Simulation summary

B1 PbSe by r2SCAN meta-GGA → volume 29 A^3/atom [lab value: volume 28.71 Å³/atom (diffraction)]
monoclinic HfSnS2Se2 in C2 by PET-OMat-S (machine-learned potential) → K0 9 GPa